Calculated properties

When K₃In₄Bi₄ in Immm is calculated with r2SCAN+rVV10, the volume is 34.3 Å³ per atom.
When W10O29 (P2/m) is measured, the formation enthalpy is -16200 kJ/mol for W20O58 (monoclinic). When beta-tungsten oxide (W₁₀O₂₉) is calculated with r2SCAN+U, the formation energy is -2.18 eV per atom.
We ran r²SCAN on the (101) surface of LuNiGa in Pnma (ISPIN = 1) and found that its work function is 3.29 eV.
When a He interstitial defect in ZrOsP in Pnma is calculated with r²SCAN, the binding energy of one added He atom is -3.42 eV, the volume that one added He atom takes up is 5.6 Å³ and the change of the cell's net moment with one He atom added is 0.00 μB.
We ran the study of doping limits (r2SCAN+rVV10, against HSE06's band edges) on MgHg₂Te₂S in Cmc2₁ and found that its p-type doping limit above the valence-band top is -0.03 eV.
Measurements on Zn3In2S6 (P3m1) find a volume of 22.29 Å³/atom (diffraction). We ran r2SCAN+rVV10 on Zn3In2S6 in P3m1 and found that its volume is 21.3 Å³ per atom.
We ran r²SCAN on ScU₄N₅ in R3̄m and found that its magnetic moment is 0.00 μB per atom.
We ran r2SCAN+rVV10 on Hg₄SiSe₆ in Cc and found that its share of the equilibrium shape on its main form of face is 25 %.
When interstitial Zn in Hg2CdTe3 in Cc is calculated with the study of a defect (r2SCAN+rVV10, against HSE06's band edges), the defect's formation energy in mid-gap, under the growth that favours it is 0.96 eV and the interstitial's formation energy in mid-gap, from its element is 0.21 eV.
Experiment gives SiC (P63mc) a band gap of 2.86 eV (8H, indirect, exciton gap). We ran DD-RSH-CAM on 8H-silicon carbide and found that its calculated band gap is 2.89 eV.
When the (101̄7) surface of Sc₂MgN in R3̄m is calculated with r²SCAN, the surface energy is 1.26 J/m².
When HfZn₈Si₇Sb₁₆ in I4̄ is calculated with HSEsol, the volume is 27.3 Å³ per atom.
We ran r2SCAN+U on Li₄Mn₃O₇ in P1̄ (remark: the magnetic order is undecided) and found that its largest atomic moment is 3.29 μB, its magnetisation is 0.28 T and its lead of parallel spins over the best other order is -33 meV per magnetic atom.
We ran r²SCAN on HfRh2Sn2 in Pmmn and found that its density is 10.65 g/cm³, its energy above competing phases is 21 meV/atom, its cohesive energy is 5.45 eV/atom and its states at Fermi level is 0.41 per eV per atom.
When the (211) surface of TiCuAl2 in P4/mmm is calculated with r²SCAN, the surface energy is 2.08 J/m².
When the (100) surface of La₃Ir₂Cu in Pnma is calculated with r²SCAN, the surface energy is 0.86 J/m².